crystal & symmetry & system & functional & remark & highest Γ-point phonon frequency [cm⁻¹] & expt. \\
\hline
zirconium trisulfide & P21/m, monoclinic & uniaxial strain ∥ [100]: +2% & PET-OMat-S+D3(BJ) (machine-learned potential) & without LO-TO splitting & 516 & unstrained ZrS3 (P21/m): highest zone-centre phonon = 530 cm⁻¹ (Raman) \\
Mg3ZnSn2O8 & P-3m1 & - & rigid-ion Morse (force field) & without LO-TO splitting & 805 & - \\
Pd3Zn & Pm-3m & - & MACE-MPA-0 (machine-learned potential) & without LO-TO splitting & 199 & - \\
AlBi3Se6 & R3m, rhombohedral & - & r²SCAN+D3(BJ) & without LO-TO splitting & 304 & - \\
Se2Te5Zn7 & C2/m, monoclinic & - & MACE-MPA-0 (machine-learned potential) & without LO-TO splitting & 211 & - \\
CdSeTe2Zn2 & I-4m2, tetragonal & - & PET-OMAD-S (machine-learned potential) & without LO-TO splitting & 194 & - \\
CdCl6Cs2Sr & Fm-3m, cubic & -0.8% (110) biaxial strain & DFT-PBEsol & without LO-TO splitting & 286 & - \\
N4NbTaTi2 & I4/mmm, tetragonal & - & MACE-MPA-0 (machine-learned potential) & without LO-TO splitting & 579 & - \\
Br2ITl & C2/m, monoclinic & - & DFT (LDA) & without LO-TO splitting & 173 & - \\
AsCdP3Sn2Zn & P1, triclinic & +2% (001) biaxial strain & DFT (r2SCAN) & without LO-TO splitting & 336 & - \\
AsCsZn & C2/m, monoclinic & - & DFT-PBEsol & without LO-TO splitting & 267 & - \\
ordered GaTe0.75Se0.25 & P3m1, trigonal & pressure: 1.5 GPa & PET-OMat-S+D3(BJ) (machine-learned potential) & without LO-TO splitting & 289 & - \\
ScAlWO6 & P-31c & - & hybrid DFT (HSE06) & without LO-TO splitting & 850 & - \\
Cu2S2SiTe2Zn & C2, monoclinic & -0.75% (001) biaxial strain & PET-MAD-S 1.6 (machine-learned potential) & without LO-TO splitting & 450 & - \\
Sc3Si5 & P-62m, hexagonal & - & hybrid DFT (HSE06) & without LO-TO splitting & 434 & - \\
HgSn4SeTe4 & I4mm & - & PET-OMAD-S (machine-learned potential) & without LO-TO splitting & 118 & - \\
titanium dioxide & I-4, tetragonal & with the lattice vectors of GeO2 & MACE-MPA-0 (machine-learned potential) & without LO-TO splitting & 921 & unstrained TiO2 (rutile, P42/mnm): highest zone-centre phonon = 826 cm⁻¹ (Raman) \\
AgCdTiZn & P4mm, tetragonal & - & DFT-PBEsol & without LO-TO splitting & 228 & - \\
LaSiZn & I41md, tetragonal & - & HISS & without LO-TO splitting & 322 & - \\
Li2Nb5O16Ta & P1, triclinic & - & DFT (r2SCAN) & without LO-TO splitting & 894 & - \\
AlNbW & Imma, orthorhombic & - & PET-OMat-S (machine-learned potential) & without LO-TO splitting & 505 & - \\
CdGeK2S4 & C2, monoclinic & with the lattice vectors of K2CdSnS4 & DFT (r2SCAN) & without LO-TO splitting & 371 & - \\
MoNiTi2 & P4/mmm, tetragonal & - & DFT (r2SCAN) & without LO-TO splitting & 307 & - \\
CoNi6Sb & P-6m2, hexagonal & - & DFT-PBEsol & without LO-TO splitting & 290 & - \\